First-principles data

1. Cs2LiSbI6 (Fm-3m), -1.5% biaxial strain in the (001) plane: r²SCAN direction-averaged hole mass m_h (harmonic mean) 0.877 m₀, total energy per atom referenced to zero strain 1.760 meV per atom, avg. in-plane stress (+ = tension) -0.457 GPa
2. Ge7Si (Pmm2): PBE average volume per atom 23.6 Å³/atom
3. tetragonal MoWO6 (P4/mmm, no. 123): PBE lowest optical phonon frequency at Γ (imaginary shown as negative) -413.9 1/cm
4. MnPtF6 (R-3): PET-OMat-S (machine-learned potential) (remark: not the ground state) isotropic shear modulus μ (Hill approximation) 19.05 GPa, Hill Young's modulus E_H 44.27 GPa, elastic stiffness coefficient c11 41.29 GPa, elastic stiffness coefficient c12 -3.45 GPa, elastic stiffness coefficient c13 22.23 GPa, elastic stiffness coefficient c33 60.49 GPa
5. tetragonal CdGeSe2 (I4/mcm, no. 140): LDA electronic DOS g(E_F) 0.448 states/eV per atom
6. cubic SrSnSe2 (Fd-3m, no. 227): PET-MAD-S 1.6 (machine-learned potential) average volume per atom 29.4 Å³/atom
7. ilmenite-type manganese metagermanate (R-3, no. 148): PBE+U magnetic moment per atom 0.00 Bohr magnetons per atom
8. tetragonal niobium pentabromide (NbBr5) (I4/m, no. 87): r2SCAN+D3(BJ) average volume per atom 30.9 Å³/atom [experimental value: NbBr5 (P-1): volume = 30.28 Å³/atom (215 K, diffraction)]
9. tetragonal Co4BC (I422, no. 97): PBEsol near-E_F spin polarization -55.86 %, maximum spin magnetic moment on a single atom 1.023 Bohr magnetons
10. TiTa2Nb3N6 (P3m1), -1.6% biaxial strain in the (0001) plane: r²SCAN average volume per atom 10.4 Å³/atom
11. monoclinic HfZrTi2Te8 (P2/m, no. 10): PW91 (remark: doubtful) D(E) averaged from about 0.4 eV below to about 0.4 eV above E_F 0.389 states/eV per atom
12. trigonal CdZnO2 (P3m1, no. 156), -1.5% biaxial strain parallel to (0001): PBEsol total energy per atom referenced to zero strain 2.911 meV per atom, avg. in-plane stress (+ = tension) -2.109 GPa